First-principles data

When Zn5In4As4Te5 (Imm2) is calculated with r2SCAN+rVV10, the average volume per atom is 28.1 Å^3/atom. We ran r2SCAN meta-GGA on NaCuAl2Si (P4/nmm) and found that its average volume per atom is 17.4 Å^3/atom. We ran r2SCAN meta-GGA on Ta4Fe3 (P6/mmm) and found that its average volume per atom is 15.0 Å^3/atom. We ran r2SCAN+rVV10 on NaZr2BTe2 (P-3m1) and found that its average volume per atom is 22.2 Å^3/atom. When In3TiSe3S2 (P-3) is calculated with r2SCAN+rVV10, the average volume per atom is 26.7 Å^3/atom. When KBa4C12H8 (P3m1) is calculated with r2SCAN+rVV10, the average volume per atom is 13.3 Å^3/atom. When AlIrTa2O8 (Cmm2) is calculated with HSE06 hybrid DFT, the average volume per atom is 10.7 Å^3/atom. When HgCd7Te8 (F-43m) is calculated with r2SCAN+rVV10, the average volume per atom is 34.6 Å^3/atom. When ThFeAl (P-62m) is calculated with r2SCAN meta-GGA, the average volume per atom is 20.0 Å^3/atom. We ran r2SCAN meta-GGA on HfTi2N3 (I4/mmm) and found that its average volume per atom is 10.3 Å^3/atom. When Tl4RhNb3O14 (R-3m) is calculated with r2SCAN meta-GGA, the average volume per atom is 13.1 Å^3/atom. When NiMnF8 (P-421m) is calculated with r2SCAN+rVV10, the average volume per atom is 10.8 Å^3/atom. We ran r2SCAN meta-GGA on Ti5Nb3B8C4 (R-3m) (no spin) and found that its average volume per atom is 9.5 Å^3/atom. We ran r2SCAN meta-GGA on RbTiO2 (R-3m) and found that its average volume per atom is 13.8 Å^3/atom. We ran r2SCAN meta-GGA on Ag14Sb12O37 (R3) and found that its average volume per atom is 13.4 Å^3/atom. When Cs5Ba4Nb4O16 (Cmcm) is calculated with r2SCAN+rVV10, the average volume per atom is 19.9 Å^3/atom. We ran r2SCAN meta-GGA on Co3Ni4Al4Si14 (R-3m) and found that its average volume per atom is 14.1 Å^3/atom. When ThTe3 (Cmcm) is calculated with r2SCAN+D4, the average volume per atom is 32.1 Å^3/atom. When Sc4TeSe4 (I4/m) is calculated with r2SCAN meta-GGA, the average volume per atom is 23.3 Å^3/atom. We ran r2SCAN meta-GGA on PdGa5Al3O14 (R3) and found that its average volume per atom is 10.1 Å^3/atom. When Co2Ir3 (P63/mmc) is calculated with r2SCAN meta-GGA, the average volume per atom is 13.1 Å^3/atom. When LiGeSeS (P-1) is calculated with HSE06 hybrid DFT, the average volume per atom is 23.0 Å^3/atom. When TlAl7Cr7GeSb8O48 (C2) is calculated with r2SCAN+U, the average volume per atom is 10.2 Å^3/atom. When antiperovskite La3AlN (Pm-3m) is calculated with r2SCAN meta-GGA, the average volume per atom is 26.5 Å^3/atom. We ran HSE06+D3 on hexagonal GaTe (P63/mmc) and found that its average volume per atom is 28.6 Å^3/atom. In experiments on GaTe (C2/m), the volume is 29.94 Å³/atom (diffraction). When Zr4Mn3Fe3Ni2 (P63/mmc) is calculated with r2SCAN meta-GGA, the average volume per atom is 15.2 Å^3/atom. We ran r2SCANh on Cu2CdSnTe3Se (Cm) and found that its average volume per atom is 28.6 Å^3/atom. We ran r2SCAN+U on Ti13W2O32 (Pmm2) and found that its average volume per atom is 10.8 Å^3/atom. We ran r2SCAN+rVV10 on K2AgSbS3 (P213) and found that its average volume per atom is 27.6 Å^3/atom. When Cu2Pd8GaRh2Te20Cl3 (P-3m1) is calculated with r2SCAN+rVV10, the average volume per atom is 26.1 Å^3/atom. When YNiSi3 (Cmmm) is calculated with r2SCAN meta-GGA, the average volume per atom is 16.2 Å^3/atom. In the lab, YNiSi3 (Amm2) shows a volume of 16.59 Å³/atom (diffraction). We ran r2SCAN meta-GGA on VOsIrZn (F-43m) and found that its average volume per atom is 13.5 Å^3/atom.